First-principles data

DD-PBE0 predicts that 1T-platinum disulphide in No. 164 (+3.38% shear strain between [1-100] and [0001]) has a theoretical band gap of 0.9 eV. Experiment gives unstrained PtS2 (P-3m1) a band gap of 0.7 eV (powder, quoted from Hulliger).
DD-r²SCANH gives SnC2N2O2 in P-1 a theoretical band gap of 5.2 eV.
optB88-vdW gives C<sub>18</sub>H<sub>14</sub>O<sub>2</sub>S<sub>2</sub> in No. 2 (at 4 GPa) a theoretical band gap of 0.4 eV.
hybrid DFT (HSE06) predicts that Ag2 Hg1 S3 Si1 Te1 in No. 8 (+2% biaxial strain in the (010) plane) has a theoretical band gap of 1.0 eV.
sX-LDA gives α-cristobalite SiO2 in P41212 (+4.5% shear strain between [001] and [100]) (remark: doubtful: the cell may not be fully relaxed) a theoretical band gap of 7.0 eV. When unstrained SiO2 (phase not stated) is measured, the band gap is 9.0 eV (indirect).
AM05 gives tungsten(IV) oxide (WO<sub>2</sub>) in No. 60 a theoretical band gap of 0.0 eV.
DFT (r2SCAN) gives As1 In2 P1 S6 in No. 47 a theoretical band gap of 1.2 eV.
DFT (r2SCAN) predicts that Cu1 Sn1 U1 in No. 194 has a theoretical band gap of 0.0 eV. Experimentally, it has a band gap of 0 eV (CaIn2 type, a metal, no gap).